{"formula": "Co2PdCu3Sn2", "sg": "Fmmm", "xc": "PET-OMat-S (machine-learned potential)", "volume [Å³/atom]": 14.3}
{"formula": "La3Co", "sg": "Pnma", "xc": "r2SCAN+rVV10", "volume [Å³/atom]": 28.9}
{"formula": "K2SnBr4", "sg": "C2/m", "xc": "r2SCAN", "volume [Å³/atom]": 35.3}
{"formula": "CaCu2Si", "sg": "P6_3/mmc", "xc": "r2SCAN", "volume [Å³/atom]": 17.7}
{"formula": "CuAgGa2Se4", "sg": "I-4", "xc": "r2SCAN", "volume [Å³/atom]": 23.3}
{"formula": "Hf2Pt2GaBi", "sg": "I-42d", "xc": "PBEsol", "volume [Å³/atom]": 20.7}
{"formula": "ordered Mo0.75W0.25Rh2", "sg": "Cm", "xc": "PBEsol", "volume [Å³/atom]": 14.0}
{"formula": "Hf3ZrCl8", "sg": "Cm", "xc": "r2SCAN+D3(BJ)", "volume [Å³/atom]": 21.1}
{"formula": "YScAl2O6", "sg": "Pmn21", "xc": "PBEsol", "volume [Å³/atom]": 9.7}
{"formula": "Sr5N2SeS", "sg": "Cm", "xc": "PBEsol", "volume [Å³/atom]": 25.2}
{"formula": "HgZn3Te4", "sg": "Cm", "xc": "PBEsol", "volume [Å³/atom]": 29.4}
{"formula": "Rb2CrCl4", "sg": "I4/mmm", "xc": "vdW-DF-cx", "volume [Å³/atom]": 28.2, "observed": "volume 29.78 Å³/atom (diffraction)"}